| Formula | Space group | System | Theory | Result | lab value |
|---|---|---|---|---|---|
| intermetallic Li₂BaAg | P4/nmm | - | DFT-r2SCAN | formation energy -0.06 eV/atom | - |
| Mg₅O₄Te | P4/nmm | - | r²SCAN+rVV10 | density 3.85 g/cm³; energy above competing phases 205 meV/atom; cohesive energy 4.72 eV/atom | - |
| Bi3O3(OH)F2 | Cm | no spin | DFT-r2SCAN | volume 15.2 Å³/atom | - |
| CoFe4GaO8 | R3m | - | r²SCAN+U | net magnetic moment 1.14 μB/atom | - |
| AlB2-type TaB2 | P6/mmm | compare: elements | DFT (LDA) | volume in LDA 8.85 Å³ per atom; formation energy in LDA -0.719 eV per atom | volume = 8.90 Å³/atom (diffraction), formation enthalpy = -209.3 kJ/mol (298 K) |
| potassium zinc sulfide (K₂ZnS₂) | Ibam | - | HSEsol | volume 25.5 Å³/atom | - |
| Bi2Se3 | P21/m | - | HSE06+D3 | calculated band gap 0.82 eV | Bi2Se3 (R-3m): band gap = 0.3 eV (298 K) |
| sodium niobium oxide (Na₂Nb₃O₆) | P6̄2m | - | DFT-r2SCAN | formation energy -2.55 eV/atom | - |